crystal & symmetry & system & lab value & functional & remark & result \\
\hline
Al$_3$P$_2$As & P3m1 & on the lattice of Ga3P2As & - & rSCAN & - & orientationally averaged effective hole mass (harmonic average) 0.331 m₀ \\
MgZnO$_2$ & P3m1 & +1% biaxial strain in the (0001) plane & MgZnO2 (alloy, P63mc): band gap = 4.5 eV (film) & DFT-PBE & - & calculated bandgap 1.67 eV \\
In$_2$SbBi & P4mm & -2.4% biaxial strain in the (110) plane & - & DFT (LDA) & doubtful & electronic DOS in a window of about ±0.2 eV centered on the Fermi energy 0.301 states/eV per atom; strain energy E$_s$ 6.578 meV/atom \\
In$_4$P$_3$As & Cm & - & - & HSE06@PBE & - & calculated bandgap 1.05 eV \\
LaBiIn$_2$O$_6$ & R32 & - & - & DFT-PBEsol & - & V/N 13.9 Å³/atom \\
Pb$_2$SSe & P4/mmm & - & - & SCAN & doubtful: it includes the strain energy of another functional's geometry & formation energy per atom -0.58 eV per atom \\
TiPtSi & F222 & - & - & SevenNet-l3i5 (machine-learned potential) & - & formation energy per atom -0.74 eV per atom \\
Li$_2$Nb$_2$O$_3$Se$_3$ & R3 & - & - & SevenNet-l3i5 (machine-learned potential) & without LO-TO splitting & highest optical phonon frequency at Γ 658 1/cm \\
B2 LuAu & Pm$\bar{3}$m & - & a = 3.495 Å (CsCl type, 298 K) & DFT-r2SCAN & - & cell parameter a 3.508 Å; crystallographic density D$_x$ 14.30 g/cm^3; mean nearest-neighbour (NN) spacing 3.038 Å; shortest bond length from Lu to its first coordination sphere 3.038 Å; longest Lu–neighbour distance in the first coordination sphere 3.038 Å \\
WMoSe$_4$ & - & atomically thin sheet, +1.6% biaxial strain in its plane & - & optB86b-vdW & - & electron affinity χ 4.16 eV \\
InGaPAs & P$\bar{4}$m2 & +1.5% biaxial strain in the (001) plane & - & DFT-PBEsol & without LO-TO splitting & highest optical phonon frequency at Γ 330 1/cm \\
BiFeO3 & R3c & +2% biaxial strain in the (10-10) plane & BiFeO3 (perovskite): saturation moment per atom = 0.01 μB (in a saturating field, 5 K, weak ferromagnetism of canted antiferromagnet, epitaxial film, SQUID magnetometry) & DFT-r2SCAN & - & total magnetic moment per atom 0.88 μB/atom \\
R8 elemental tin & - & - & Sn (white tin, I41/amd): density = 7.28 g/cm³ (293 K) & DFT-PBEsol & - & crystallographic density D$_x$ 6.523 g/cm^3; mean nearest-neighbour (NN) spacing 2.848 Å; cell parameter a 11.28 Å; c-axis length 6.584 Å; mean distance d$_{avg}$ of the 4 nearest atoms from the Sn site 2.873 Å \\
K$_3$Mo$_2$O$_7$I & P6$_3$/mmc & on the lattice of K3Mo2O7Br & - & DFT-PBEsol & - & orientationally averaged effective hole mass (harmonic average) 5.388 m₀ \\
Ga$_3$P$_2$As & P3m1 & +1.6% biaxial strain in the (0001) plane & - & HSE06@PBE & - & calculated minimum vertical band gap 1.847 eV \\
TaMoSe$_4$ & - & atomically thin sheet, -1.5% uniaxial strain in its plane, at right angles to a shortest lattice vector & - & DFT-PBE & - & electron work function 5.39 eV \\
HfIr$_3$ & Pm$\bar{3}$m & - & bulk modulus = 297.9 GPa (sound velocity) & PET-OMat-S (machine-learned potential) & - & compression modulus 271 GPa \\
CoAg & P$\bar{6}$m2 & -3.6% uniaxial strain along [11-20] & - & DFT-PBE & - & total magnetic moment per atom 0.85 μB/atom \\
AuLiI$_2$ & R3m & - & - & DFT-HSE06 & - & calculated bandgap 1.67 eV \\
TaCrP & Pnma & - & - & DFT-PBE & - & total magnetic moment per atom 0.46 μB/atom \\
wurtzite gallium monoarsenide & P6$_3$mc & - & GaAs (zincblende, F-43m): bulk modulus = 78.9 GPa (low-temperature limit) & DFT-PBE & - & compression modulus 61 GPa \\
GaAlBi$_2$ & P3m1 & -0.8% uniaxial strain along [0001] & - & DFT-PBEsol & doubtful: the k-mesh, or the interpolation on it, may be too coarse & electronic DOS in a window of about ±0.2 eV centered on the Fermi energy 0.043 states/eV per atom \\
PAsO4 & Pnma & -1% biaxial strain in the (100) plane & - & DFT (LDA) & - & calculated minimum vertical band gap 4.886 eV \\
Ag$_2$InGaS$_4$ & I$\bar{4}$ & at 1 GPa & - & DFT-PBE & - & cell parameter a 5.818 Å; c-axis length 11.01 Å; crystallographic density D$_x$ 4.711 g/cm^3; mean nearest-neighbour (NN) spacing 2.394 Å; shortest bond length from In to its first coordination sphere 2.498 Å; longest In–neighbour distance in the first coordination sphere 2.498 Å \\
Zn$_2$SeTe & P3m1 & - & ZnSe0.5Te0.5 (alloy, F-43m): band gap = 2.12 eV & DFT (LDA) & - & calculated bandgap 0.49 eV \\
NaLi$_3$H$_4$ & Pmmm & - & - & DFT-PBE & - & V/N 9.6 Å³/atom \\
Pb4SeSTe2 & P4/mmm, No. 123 & - & - & DFT-r2SCAN & - & formation energy per atom -0.53 eV per atom \\
S2Se2VW & - & 2D form, with the lattice vectors of NbWS2Se2 & - & DFT-PBE & - & electronic DOS in a window of about ±0.2 eV centered on the Fermi energy 0.539 states/eV per atom \\
Au2PdPbO4 & I-4m2 & - & - & DFT-PBE & - & lowest zone-center optical phonon frequency (negative if imaginary) 32.89 1/cm \\
GeSb$_2$Se$_4$ & - & atomically thin sheet, -0.75% biaxial strain in its plane & - & DFT (LDA) & doubtful & E$_{vac}$ − E$_{VBM}$ 4.79 eV \\
Y$_2$CdSe$_4$ & P3m1 & P3m1 order with 25% unlike pairs & - & MACE-MPA-0+D3(BJ) (machine-learned potential) & - & V/N 33.0 Å³/atom \\
Na3As-type trilithium phosphide & - & - & - & GW (G0W0@PBEsol) & - & calculated minimum vertical band gap 2.948 eV \\